DFT results

crystal & symmetry & system & method & remark & volume [Å³/atom] & experiment \\
\hline
KO3 & I4/mcm & - & SevenNet-l3i5 (machine-learned potential) & - & 18 & volume 16.35 Å³/atom (diffraction) \\
rock-salt PbTe & Fm-3m & - & PET-OMat-S (machine-learned potential) & - & 35 & volume 33.60 Å³/atom (diffraction) \\
cubic Ag & #225 & - & DFT-PBE & doubtful & 18 & volume 16.87 Å³/atom (diffraction) \\
zinc-blende CdTe & - & uniaxially strained by -1.6% along [001] & PW91 & - & 36 & unstrained CdTe (F-43m): volume 34.01 Å³/atom (diffraction) \\
In7AlN8 & P-42m & - & PBE+D3(BJ) & - & 15 & - \\
orthorhombic SbNbO4 & #52 & - & DFT-PBEsol & - & 14 & SbNbO4 (Pna21): volume 13.47 Å³/atom (diffraction) \\
MnCoNi6 & P4/mmm & - & MEAM (force field) & - & 11 & - \\
rhombohedral CdCl2 & #166 & - & r²SCAN+rVV10 & - & 25 & volume 24.94 Å³/atom (diffraction) \\
tetragonal NbBiBa2O6 & #123 & - & DFT-PBE & - & 16 & - \\
C14 ZrMn2 & P63/mmc & - & MACE-MPA-0 (machine-learned potential) & - & 15 & - \\
Ga4Se3S & P3m1 & - & PBE+D3(BJ) & - & 24 & - \\
AgIn2 & R3m & at 1.5 GPa & DFT-PBE & - & 23 & AgIn2 (I4/mcm) at ambient pressure: volume 22.17 Å³/atom (diffraction) \\
cubic ZrTiSrPbO6 & #216 & - & DFT-PBE & - & 13 & - \\
LaYAl2O6 & P4/mmm & +1.6% uniaxial strain along [001] & DFT-PBEsol & - & 10 & - \\
trigonal PtCs2Ge2 & #164 & - & MS2 & - & 45 & - \\
cubic ordered Sn0.625Si0.375 & #215 & - & DFT-PBE & - & 30 & - \\